Simulation summary

compound	symmetry	case	observed	theory	remark	result
rhombohedral SrBa2B2O6	R-3m, #166	-	-	PBEsol0	-	calculated widest gap near the Fermi level 5.807 eV; calculated gap between filled and empty levels 5.807 eV
tetragonal InPt2Sc2	P4/mbm, #127	-	-	HSE06 hybrid DFT	-	density of states within about 0.4 eV of the Fermi level 0.483 states/eV per atom
cubic AlInScY	F-43m, #216	neutral antisite aluminum on the yttrium sublattice (Al_Y), 32-atom cell, μ_i = μ_i(pure element)	-	rev-vdW-DF2	doubtful: it includes the strain energy of another functional's geometry	formation energy 1.10 eV
trigonal Al2Cu3Ni	P3m1, #156	-	-	PBEsol+SOC	doubtful: a missing or small moment may come from starting with too little spin, or none	density of states within about 0.4 eV of the Fermi level 0.526 states/eV per atom
La5Co2Te	Fmmm	-	-	DFT (PBEsol)	-	density of states within about 0.4 eV of the Fermi level 1.075 states/eV per atom
tetragonal Ca3PBrCl2	P4/mmm, #123	-	-	DFT (PBEsol)	-	volume 26.3 Å³/atom
monoclinic iron(II) niobate	C2/m, #12	(001) surface, slab thickness = 11.9 Å	-	HSE06 hybrid DFT	-	largest spin moment on one atom 3.531 μB
triclinic Sn3Ge3Si	P1, #1	-	-	N12	-	density of states within about 0.4 eV of the Fermi level 0.105 states/eV per atom
tetragonal RhV	P4/mmm, #123	(110) surface, slab thickness = 9.5 Å	-	HISS	-	calculated band gap 0.00 eV
cubic CuAuSi	F-43m, #216	-	-	HSE06 hybrid DFT	-	density of states within about 0.2 eV of the Fermi level 0.301 states/eV per atom; mean Fermi velocity 13.40 10⁵ m/s
trigonal BiSF	P3m1, #156	sheet, number of layers: 3	-	HSE06+D3	-	calculated smallest direct gap 1.261 eV
orthorhombic Al6AgIn5Ti4	Fmmm, #69	-	-	MACE-MPA-0 (machine-learned potential)	-	formation energy -0.16 eV/atom
monoclinic Ga2Au8Sc	C2/m, #12	(001) surface, slab thickness = 6.5 Å	-	HISS	-	work function 4.46 eV
HfNbIn	I4mm	(110) surface, 7.5 Å film	-	r2SCAN meta-GGA	-	density of states within about 0.2 eV of the Fermi level 1.302 states/eV per atom
rhombohedral HgCd2O3	R-3m, #166	-	-	MACE-MPA-0 (machine-learned potential)	-	bulk modulus 92 GPa
tetragonal CuTi3	P4/mmm, #123	-	volume 15.53 Å³/atom (diffraction)	DFT (PBEsol)	-	volume 15.2 Å³/atom
triclinic W3Li4Na2O12	P-1, #2	-	-	r2SCAN meta-GGA	-	mean distance from Na to its 4 nearest neighbours 2.235 Å
SrSbS2I	P21/m	-	-	DFT (PBEsol)	-	lattice constant a 7.327 Å; lattice constant b 5.244 Å; lattice constant c 8.796 Å; density 4.092 g/cm³; mean distance to the nearest neighbour 2.695 Å; β of the conventional cell 106.0 °
orthorhombic Re2K4OCl10	Fmmm, #69	tungsten substitutional on rhenium (W_Re), 1 in every 4 substituted	-	r2SCAN meta-GGA	not the ground state; doubtful: the cells may be in different spin or electronic states, so their differences needn't come from the stated change	calculated widest gap near the Fermi level 0.407 eV; calculated gap between filled and empty levels 0.000 eV
tetragonal RuThSi3	I4mm, #107	(100) surface, slab thickness = 8.4 Å	-	HSE06 hybrid DFT	-	work function 3.99 eV
tetragonal SnRh6Hf	P4/mmm, #123	lead substitutional on tin (Pb_Sn), 1 in every 4 substituted	-	r2SCAN+SOC	-	substitution energy 1.18 eV
tetragonal TlHBr2	I4/mcm, #140	-	-	DFT (PBEsol)	-	lowest optical phonon at the zone centre (negative if imaginary) 22.03 cm⁻¹
Y7Sc7Te2Se12	R3	far pair	-	DFT (PBEsol)	doubtful: the cell, or its vacuum, may be too small for this result	interaction energy of the pair (negative for attraction) -0.057 eV
hexagonal WTaS4	P-6m2, #187	neutral tungsten monovacancy (V_W), 24-atom cell, μ_i = μ_i(pure element)	-	optB88-vdW	-	formation energy 5.84 eV